- calcium rhodium arsenide (CaRhAs) in P4_2/mmc, tetragonal: LDA near-Fermi-level density of states (DOS, window half-width ≈ 0.2 eV) 0.690 states/eV per atom
- Rh-Cu-Pt compound Rh2Cu3Pt3 in C222, orthorhombic: PBEsol (remark: without LO-TO splitting) highest phonon wavenumber at q = 0 (without LO–TO splitting) 238 cm-1
- Mg2LuSbO6 in C2/m: PBE0 calculated minimum direct band gap 5.018 eV, median optical transition energy 12.04 eV
- FeCoPd4Ni10 in C2/m, +0.5% uniaxial strain along [010]: HSE03 near-Fermi-level density of states (DOS, window half-width ≈ 0.4 eV) 0.380 states/eV per atom, spin polarisation near the Fermi level -42.21 %, maximum spin magnetic moment on a single atom 3.398 μB
- ruthenium dioxide (RuO2) in P4_2/mnm, tetragonal, sheared by +6.75% between the [100] and [001] axes: r2SCAN near-Fermi-level density of states (DOS, window half-width ≈ 0.2 eV) 0.516 states/eV per atom, strain energy 18.03 meV/atom, σ_shear 8.198 GPa
- Ba-Pt-Cu-Sn compound Ba2Pt3CuSn4 in P-4m2, tetragonal, under 1.5 GPa: r2SCAN+SOC near-Fermi-level density of states (DOS, window half-width ≈ 0.2 eV) 0.468 states/eV per atom
- Cs2Hg2Br2I3Cl in Pm, +1.6% uniaxial strain along [001], other dimensions held: r2SCAN+D3(BJ) (remark: doubtful: the cell may not be fully relaxed) calculated minimum direct band gap 2.510 eV
- In2GaAlN4 in Amm2, -0.5% uniaxial strain along [100]: r2SCAN median optical transition energy 6.686 eV, strain energy 0.215 meV/atom, applied uniaxial stress (σ > 0 for tension) -1.137 GPa
- manganese indium nitride (Mn7InN2) in P4/mmm, tetragonal: MACE-MPA-0 (machine-learned potential) VRH shear modulus G 78.74 GPa, modulus of elasticity (Hill average) 197.5 GPa, second-order elastic constant C11 230.4 GPa, second-order elastic constant C12 80.14 GPa, second-order elastic constant C13 85.11 GPa, second-order elastic constant C33 242.8 GPa
- bismuth monotelluride (BiTe) in Fm-3m, cubic, (001)-plane biaxial strain: -1.5%: r2SCAN near-Fermi-level density of states (DOS, window half-width ≈ 0.2 eV) 0.748 states/eV per atom, mean Fermi speed 12.08 10⁵ m/s, strain energy 6.648 meV/atom, average in-plane stress (tensile positive) -2.117 GPa
- lanthanum manganese oxide (La2Mn2O5) in Pbam, orthorhombic, fixed La2Cu2O5 cell: PBEsol net magnetic moment μ 0.76 μB per atom
- rubidium potassium indium antimonide (RbKInSb) in P-6m2, hexagonal: r2SCAN calculated energy gap 0.00 eV
- barium strontium ruthenium oxide (Ba2SrRuO6) in Fm-3m, cubic: optB88-vdW near-Fermi-level density of states (DOS, window half-width ≈ 0.2 eV) 0.534 states/eV per atom, spin polarisation near the Fermi level 87.26 %, maximum spin magnetic moment on a single atom 1.212 μB
- vanadium titanium tantalum germanide (VTiTaGe3) in Imm2, orthorhombic, under 5 GPa: optB88-vdW near-Fermi-level density of states (DOS, window half-width ≈ 0.2 eV) 0.820 states/eV per atom
- Bi2Al3P3S3 in Pmm2, orthorhombic: LDA (remark: doubtful: it includes the strain energy of another functional's geometry) formation enthalpy -0.35 eV atom⁻¹
- BaBiSbB2O7 in R3, rhombohedral: PBEsol hole eff. mass (directional harmonic avg.) 1.186 m0
- Ce-La-Cd-Pb compound CeLaCd3Pb3 in P-4m2, tetragonal, (100)-plane biaxial strain: +1.2%: r2SCAN near-Fermi-level density of states (DOS, window half-width ≈ 0.2 eV) 1.072 states/eV per atom, strain energy 1.865 meV/atom, average in-plane stress (tensile positive) 0.949 GPa
- magnesium cadmium mercury telluride (Mg4CdHgTe6) in P1, triclinic: PBEsol electron effective mass 0.14 m0
- In2BAl2P5 in I-4m2, tetragonal: MACE-MPA-0 (machine-learned potential) V/N 20.9 Å^3/atom
- CaCu4In in F-43m: r2SCAN V/N 15.5 Å^3/atom
- CsClF6 in R-3m: SevenNet-0 (machine-learned potential) V/N 19.9 Å^3/atom
- zirconium germanate (ZrGeO4) in Cmmm, orthorhombic: rigid-ion Morse (force field) (remark: without LO-TO splitting) highest phonon wavenumber at q = 0 (without LO–TO splitting) 956 cm-1; vs experiment: ZrGeO4 (I41/a): highest zone-centre phonon 802 cm⁻¹ (powder, Raman spectroscopy)
- La4PtPS2 in P2/m, monoclinic: PET-OMat-S (machine-learned potential) bulk elastic modulus 72 GPa
- BaNiO3-type barium titanium selenide, [0001] axis strained uniaxially by -2%: r2SCAN mean transverse strain ε_trans 0.381 %